crystal & symmetry & system & functional & remark & result & experiment \\
\hline
HTT La$_{2}$NiO$_{4}$ & - & - & HSE06 & not the ground state & largest single-site spin moment (m$_{max}$) 1.717 Bohr magnetons & La2NiO4 (phase not stated): ordered moment = 1.68 μB (for Ni, neutron diffraction) \\
CuSiO$_{3}$ & Pmma & -2.4% (001) biaxial strain, out-of-plane dimension fixed & r²SCAN+rVV10 & not the ground state & largest single-site spin moment (m$_{max}$) 0.693 Bohr magnetons & - \\
SrRuFeO$_{6}$ & P312 & - & HLE16 & - & largest single-site spin moment (m$_{max}$) 2.868 Bohr magnetons & - \\
Ru$_{2}$Ir$_{9}$Co & P4/mmm & -1% (100) biaxial strain & PBEsol & doubtful & largest single-site spin moment (m$_{max}$) 0.460 Bohr magnetons & - \\
VSe & Cmcm & - & LDA & - & largest single-site spin moment (m$_{max}$) 2.510 Bohr magnetons & - \\
FeGaO$_{3}$ & P6$_{3}$/mmc & udud magnetic order & r²SCAN-L & - & largest single-site spin moment (m$_{max}$) 4.052 Bohr magnetons; total energy with respect to the ferromagnetically initialised state -3.114 meV per Fe atom & FeGaO3 (Pna21): ordered moment = 4.5 μB (for Fe, Fe2 site) \\
InZnVF$_{6}$ & P312 & magnetic ordering: ferromagnetic & SCAN & - & largest single-site spin moment (m$_{max}$) 1.896 Bohr magnetons & - \\
Na2ReF6 & P-3m1 & - & PBEsol & - & largest single-site spin moment (m$_{max}$) 2.321 Bohr magnetons & - \\
UCoGa5 & P4/mmm & - & PBEsol+SOC & - & largest single-site spin moment (m$_{max}$) 1.327 Bohr magnetons; magnitude of the largest atomic orbital magnetic moment 1.280 Bohr magnetons & - \\
Cd$_{2}$IrO$_{4}$ & P2/m & fixed Mn$_{2}$IrO$_{4}$ cell & HSE06 & - & largest single-site spin moment (m$_{max}$) 0.478 Bohr magnetons & - \\
Cs$_{2}$FeBrF$_{6}$ & I4/mmm & - & r2SCAN & - & largest single-site spin moment (m$_{max}$) 4.218 Bohr magnetons & - \\
K$_{4}$NiO$_{4}$ & C2/m & ↑↓↑↓ spin stacking of (001) planes & HSE06 & - & largest single-site spin moment (m$_{max}$) 1.019 Bohr magnetons & - \\
Cs$_{2}$NaFeBr$_{6}$ & Fm-3m & - & PBEsol+SOC & not the ground state & largest single-site spin moment (m$_{max}$) 3.762 Bohr magnetons; magnitude of the largest atomic orbital magnetic moment 0.068 Bohr magnetons & - \\
Ba$_{2}$FePbO$_{6}$ & Fm-3m & pressure: 9 GPa & HSE12s & not the ground state & largest single-site spin moment (m$_{max}$) 3.858 Bohr magnetons & - \\
AmO$_{2}$ & P4$_{2}$/mnm & - & AM05+U & - & largest single-site spin moment (m$_{max}$) 5.365 Bohr magnetons & - \\
FeWO4Cl & Pmmn & spins up-down-up-down & LDA & - & largest single-site spin moment (m$_{max}$) 3.842 Bohr magnetons; total energy with respect to the ferromagnetically initialised state -38.55 meV per Fe atom & - \\